orthorhombic diarsenic pentoxide; r²SCAN; volume: 12.2 Å³ per atom; vs experiment: volume = 12.07 Å³/atom (diffraction)
chalcopyrite cadmium silicon diarsenide [I-42d]; r²SCAN; binding energy of a hydrogen-like donor: 5.6 meV; orbital radius of a hydrogen-like donor: 93.5 Å; static permittivity that screens a point charge: 13.8
Ca2PdGa3 [Cm], (11-2) facet; r²SCAN; surface energy: 0.96 J/m²
Sc4Rh2In5 [P2/m]; r²SCAN; bulk modulus: 79 GPa
NiSeO4 (nickel(II) selenate) [Cmcm], neutral Ni monovacancy, under nickel-rich conditions; r2SCAN+U; formation energy: 6.10 eV
Gd5Pd2Sb [I4/mcm]; r²SCAN; bulk modulus: 61 GPa
ordered ZnTe0.25Se0.75 [R3m], O interstitial; r²SCAN; binding energy of one added O atom: 0.29 eV; volume that one added O atom takes up: 12.2 Å³; change of the cell's net moment with one O atom added: 0.00 μB
Ti6CO2 [P-31m], (11-21) facet; r²SCAN; surface energy: 1.93 J/m²
Zr2ZnN [P6_3/mmc], (10-11) facet; r²SCAN; surface energy: 1.53 J/m²
Hf2TaN4 [Fd-3m], (100) facet; the study of adsorption in BEEF-vdW (on RPBE's structures); spread of the adsorption energy of H over BEEF-vdW's ensemble: 0.21 eV
ordered Hg0.25Zn0.75Se [Pmn2_1], (010) facet; r2SCAN+rVV10; surface energy: 0.41 J/m²
Ti2Co3Pt3 [Pmmm]; r²SCAN; bulk modulus: 213 GPa
CeGa2 [P6/mmm], (10-11) facet; r²SCAN; adsorption energy of whole H2 in r2SCAN: -0.18 eV
Ag16In15OsTe24Se8 [P1]; r2SCAN+rVV10; bulk modulus: 47 GPa
GdV2O4 [Pnma]; r²SCAN; bulk modulus: 191 GPa
Ti4GeSi3 [P21/m], interstitial P; r²SCAN; binding energy of one added P atom: -2.66 eV; volume that one added P atom takes up: 16.4 Å³; change of the cell's net moment with one P atom added: 0.00 μB